| crystal | space group | case | method | theoretical band gap [eV] | measured |
|---|---|---|---|---|---|
| Tl3AsSe3 | R3m | - | vdW-DF-cx | 0.36 | band gap 1.3 eV |
| HgCs2Se2 | Pbam, No. 55 | geometry optimized at the r²SCAN+rVV10 level | QSGW | 4.40 | band gap 2.9 eV (powder, diffuse reflectance) |